Calculated properties

[r2SCAN+D3(BJ)] NaAgO (F-43m) (remark: doubtful: it includes the strain energy of another functional's geometry): formation enthalpy = -0.61 eV/atom
[DFT (PBE)] CrWB2 (Amm2), +2.4% biaxial strain in the (100) plane, other dimensions held: DOS near EF (about ±0.2 eV) = 0.625 states/eV per atom, mean Fermi velocity ⟨vF⟩ = 3.919 10⁵ m/s
[r2SCAN meta-GGA] fluorite TiO2 (Fm-3m) (remark: doubtful: it includes the strain energy of another functional's geometry): energy relative to anatase = 276.1 meV atom⁻¹
[GFN1-xTB (tight binding)] CoNi2Si6 (Immm), +1.5% biaxial strain in the (001) plane: cell volume per atom = 14.6 Å^3/atom
[SevenNet-0 (machine-learned potential)] Au2PbPSb (Amm2): formation enthalpy = -0.01 eV/atom
[PBE+D3(BJ)] AlB5P6 (Amm2): a = 6.831 Å, unit-cell parameter b = 3.280 Å, unit-cell edge length c = 17.50 Å, D_calc = 2.261 g/cm3, average nearest-neighbor distance = 1.883 Å, shortest center-to-vertex distance in the B coordination polyhedron = 1.787 Å
[DFT (PBEsol)] AsNbO4 (Pna2_1), uniaxial strain ∥ [001]: +0.8%: cell volume per atom = 13.2 Å^3/atom
[DFT (PBE)] TaNb2VO10 (Pm), at 3 GPa: cell volume per atom = 13.2 Å^3/atom
[r2SCAN meta-GGA] Sc2InAl2N5 (I4/mmm): average electron effective mass = 0.33 m_0
[DFT (PBE)] sodium molybdate (Cmcm), fixed Na2CrO4 cell: average nearest-neighbor distance = 1.918 Å, avg. NN distance at the Mo site (4 neighbors) = 1.774 Å
[PBE+D2] AgSnN (P6_3mc): calculated energy band gap = 0.00 eV
[DFT-LDA] HgZnPI (Pmm2), ε_biax = +2% in the (001) plane: calculated smallest direct gap = 1.061 eV
[SevenNet-l3i5 (machine-learned potential)] Pb3SnSTe3 (P4/mmm), ε_biax = +0.5% in the (001) plane: total energy per atom referenced to zero strain = 0.521 meV atom⁻¹, average in-plane normal stress (+ tensile, − compressive) = 0.503 GPa
[r2SCAN meta-GGA] HfTi3Si4 (P21/m): DOS near EF (about ±0.4 eV) = 0.353 states/eV per atom
[MACE-MPA-0 (machine-learned potential)] Sc2GaAlO6 (P-6m2): bulk elastic modulus = 176 GPa
[DFT (PBEsol)] A15 V3Al: DOS near EF (about ±0.2 eV) = 1.899 states/eV per atom
[MACE-MPA-0 (machine-learned potential)] Hf2GeSiO8 (I-4) (remark: without LO-TO splitting): highest optical phonon frequency at Γ = 805 1/cm
[DFT-LDA] CaPbTe2 (P4/mmm), +2.4% biaxial strain in the (001) plane, other dimensions held: direction-averaged hole mass mh (harmonic mean) = 0.155 m_0, total energy per atom referenced to zero strain = 13.38 meV atom⁻¹, average in-plane normal stress (+ tensile, − compressive) = 2.687 GPa
[SevenNet-0 (machine-learned potential)] TiMoCr2C2 (P4mm): lowest Γ-point phonon frequency excluding acoustic modes (imaginary reported as negative) = 107.2 1/cm
[DFT (PBEsol)] Fe2CoPd (Pmmm), (010) plane strained biaxially by -1.5%, remaining dimensions unchanged: DOS near EF (about ±0.4 eV) = 0.788 states/eV per atom, spin polarisation in the vicinity of the Fermi level = -54.29 %, maximum spin magnetic moment on a single atom = 2.748 μ_B, total energy per atom referenced to zero strain = 8.037 meV atom⁻¹, average in-plane normal stress (+ tensile, − compressive) = -7.255 GPa
[DFT (PBE)] rhombohedral perovskite potassium niobium oxide: cell volume per atom = 13.4 Å^3/atom; vs experimental value: KNbO3 (P4mm): volume 12.98 Å³/atom (diffraction)
[r2SCAN meta-GGA] zinc-blende SiGe (F-43m): relative energy vs. the P21 polymorph = 2.73 meV atom⁻¹
[DFT (PBE)] K2TaNbO6 (R3m), -0.75% biaxial strain in the (0001) plane: cell volume per atom = 13.0 Å^3/atom
[r2SCAN meta-GGA] NaCaNiF6 (P-31c): total magnetic moment per atom = 0.33 Bohr magnetons per atom